Formula; Symmetry; Case; Method; Theoretical lowest direct bandgap [eV]; lab value
cassiterite (tin dioxide); -; [001], [100] shear strain component = +3.6%; LDA; 1.134; unstrained SnO2 (P42/mnm): band gap 3.6 eV (300 K, optical)
Sc5In2N7; R-3m, #166; +1.5% equibiaxial strain in (0001); r2SCAN; 2.028; -